{"formula": "Zr₃Se₂S₄", "sg": "P1̄", "case": "on the lattice of Sn3Se2S4", "xc": "WC", "theoretical smallest valence-to-conduction band gap at the same k-point [eV]": 1.119}
{"formula": "PbS", "sg": "Fm3̄m", "case": "on the lattice of PbSe", "xc": "GW (G₀W₀@LDA)", "theoretical smallest valence-to-conduction band gap at the same k-point [eV]": 1.303, "experiment": "unstrained PbS (rocksalt, Fm-3m): smallest direct gap = 0.41 eV (300 K)"}
{"formula": "CsYTi₂O₆", "sg": "P4/mmm", "case": "at 2.5 GPa", "xc": "PBE", "theoretical smallest valence-to-conduction band gap at the same k-point [eV]": 1.780}
{"formula": "ordered Mg₀.₃₇₅Cd₀.₁₂₅Zn₀.₅S", "sg": "Pm", "xc": "mBJ", "theoretical smallest valence-to-conduction band gap at the same k-point [eV]": 3.728}
{"formula": "Li₂TiO₃", "sg": "C2/c", "xc": "HSE06", "theoretical smallest valence-to-conduction band gap at the same k-point [eV]": 3.983}
{"formula": "AlCl3", "sg": "C2/m", "case": "at 2 GPa", "xc": "HSE06@PBE", "theoretical smallest valence-to-conduction band gap at the same k-point [eV]": 6.511}
{"formula": "Cd₃SSeTe", "sg": "P3m1", "case": "on the lattice of Hg3SSeTe", "xc": "HSE06", "theoretical smallest valence-to-conduction band gap at the same k-point [eV]": 0.791}
{"formula": "SnZrO3", "sg": "R3m", "case": "+1% biaxial strain in the (0001) plane, other dimensions held", "xc": "HSE06", "theoretical smallest valence-to-conduction band gap at the same k-point [eV]": 3.706}
{"formula": "CsRbPtCl6", "sg": "F-43m", "case": "at 3 GPa", "xc": "revPBE", "theoretical smallest valence-to-conduction band gap at the same k-point [eV]": 1.713}
{"formula": "alpha-LiAlO₂", "xc": "LDA (VWN)", "theoretical smallest valence-to-conduction band gap at the same k-point [eV]": 6.534}
{"formula": "ordered InSe₀.₂₅S₀.₇₅", "sg": "P1", "case": "-1.5% biaxial strain in the (001) plane", "xc": "HSE06@PBE", "theoretical smallest valence-to-conduction band gap at the same k-point [eV]": 2.202}
{"formula": "NaAgIn2S4", "sg": "C2/m", "case": "at 2 GPa", "xc": "HSE06@PBE", "theoretical smallest valence-to-conduction band gap at the same k-point [eV]": 2.139}
{"formula": "2H-MoTe₂", "sg": "P6₃/mmc", "case": "+1.2% uniaxial strain along [1-100]", "xc": "PBE", "theoretical smallest valence-to-conduction band gap at the same k-point [eV]": 0.901, "experiment": "unstrained MoTe2 (P63/mmc): smallest direct gap = 1.06 eV (spectroscopic ellipsometry)"}
{"formula": "Ge2SSe", "sg": "Pmn21", "xc": "GW (G₀W₀@PBE)", "theoretical smallest valence-to-conduction band gap at the same k-point [eV]": 1.423, "experiment": "Ge2SSe (alloy, Pnma): smallest direct gap = 1.38 eV (polarised absorption and photoreflectance)"}
{"formula": "SnGeSe2", "sg": "Pmn21", "case": "-0.8% biaxial strain in the (010) plane", "xc": "rev-vdW-DF2", "theoretical smallest valence-to-conduction band gap at the same k-point [eV]": 0.752}
{"formula": "Hf₃S₄Se₂", "sg": "P3̄m1", "xc": "PBE+D3(BJ)", "remark": "doubtful: the gap is so narrow that the bands may be crossed or inverted", "theoretical smallest valence-to-conduction band gap at the same k-point [eV]": 0.911}